CaCdMo2O8 (space group I-4), on the lattice of SrCaMo2O8 | SCAN | median optical transition energy: 7.402 eV
orthorhombic LiCN (space group Pnma) | GLLB-SC (remark: doubtful) | electron effective mass m*: 1.46 m0
trigonal Zn3Mg3Se4Te2 (space group P3m1) | PET-OMAD-S+D3(BJ) (machine-learned potential) | bulk modulus: 52 GPa
monoclinic Sc3LaAs4S4 (space group Pm) | r2SCAN meta-GGA | mean atomic volume: 21.0 Å3/atom
tetragonal CO2 (space group P42/mnm), P = 4 GPa | r2SCAN+rVV10 | bulk modulus: 36 GPa; vs lab value: CO2 (Pa-3) at ambient pressure: bulk modulus 8 GPa (from measured speeds of sound)
rhombohedral WZr4N5 (space group R-3m) | DFT (PBEsol) | mean atomic volume: 11.4 Å3/atom
orthorhombic AlNi2Ca2 (space group Immm) | DFT (PBEsol) | enthalpy of formation: -0.30 eV per atom
trigonal Pt2VSSe5 (space group P3m1) | rVV10 | bulk modulus: 53 GPa
orthorhombic FeNa2Br4 (space group Cmmm), parallel spin alignment | HSE06 hybrid DFT | net spin moment: 0.57 μB/atom
orthorhombic NiMg2O4 (space group Cmmm) | RS-DDH | theoretical min. direct gap: 3.397 eV
B2 TiCo (space group Pm-3m) | r2SCAN meta-GGA | mean atomic volume: 13.3 Å3/atom
trigonal Nb2WS2Te4 (space group P3m1) | vdW-DF-cx (remark: doubtful: it includes the strain energy of another functional's geometry) | enthalpy of formation: -0.49 eV per atom
tetragonal S (space group P42/mnm) | SCAN+rVV10 | mean atomic volume: 22.9 Å3/atom; vs lab value: S (Fddd): volume 25.78 Å³/atom (diffraction)
tetragonal GaNaTe2 (space group P-4m2) | mBEEF | median optical transition energy: 4.710 eV
orthorhombic PtCu3Ag3 (space group Cmcm) | r2SCAN meta-GGA (remark: doubtful: two programs disagree under PBEsol) | longest Cu bond length in the first coordination shell: 3.082 Å
rhombohedral Pt2Nb3Ti3 (space group R32) | HSE06 hybrid DFT | theoretical band-gap energy: 0.00 eV
hexagonal Li3Co2Hf3 (space group P-62m) | MS-B86bl | DOS within ~0.2 eV of E_F: 0.751 states/eV per atom
orthorhombic Sn2LuLa2 (space group Immm) | SevenNet-l3i5 (machine-learned potential) | bulk modulus: 51 GPa
rhombohedral Pb3ZnS4 (space group R-3m) | DFT (PBEsol) | theoretical band-gap energy: 0.00 eV
monoclinic BiAlO3 (space group C2/m), at the lattice parameters of ScBiO3 | WC | hole effective mass m_h* harmonically averaged over directions: 1.800 m0
monoclinic Zr3Pb2O8 (space group C2/m) | SevenNet-l3i5 (machine-learned potential) | lowest q = 0 optical phonon frequency ν_opt (minus sign if imaginary): 62.93 1/cm
tetragonal MnGe4Te5 (space group I4) | N12 (remark: not the ground state) | lowest q = 0 optical phonon frequency ν_opt (minus sign if imaginary): -25.06 1/cm
Cu2Pb3Se3Te2 (space group R-3m) | r2SCAN meta-GGA | enthalpy of formation: -0.22 eV per atom
YCuS2 (space group C2/m) | HSE12s | theoretical min. direct gap: 2.693 eV | hole effective mass m_h* harmonically averaged over directions: 0.631 m0
monoclinic C7H4NiO2S7 (space group C2/c), P = 2 GPa | r2SCAN+D3(BJ) (remark: doubtful: two programs disagree under rVV10) | hole effective mass m_h* harmonically averaged over directions: 4.100 m0
monoclinic CoZr2Ge (space group P21/m) | DFT (PBEsol) | mean atomic volume: 17.3 Å3/atom
PCl2 (space group P-1) | vdW-DF-C09 | enthalpy of formation: -0.78 eV per atom
orthorhombic GaCuAu4 (space group Cmmm) | r2SCAN meta-GGA | mean atomic volume: 16.1 Å3/atom
hexagonal YPo (space group P63/mmc) | N12 (remark: without LO-TO splitting) | top zone-centre optical mode: 164 1/cm
tetragonal RhCaO (space group P42/mmc) | r2SCAN meta-GGA | mean atomic volume: 15.6 Å3/atom
orthorhombic SnZn5Ru6 (space group Cmmm), at the lattice parameters of Ru6Al5Sn | DFT (PBEsol) | DOS within ~0.4 eV of E_F: 1.201 states/eV per atom | spin polarization P close to the Fermi level: -7.07 % | maximum spin magnetic moment on a single atom: 0.385 Bohr magnetons
monoclinic C4H4S2 (space group P21) | HSE06+D3 (remark: doubtful: two programs disagree under rVV10) | hole effective mass m_h* harmonically averaged over directions: 3.637 m0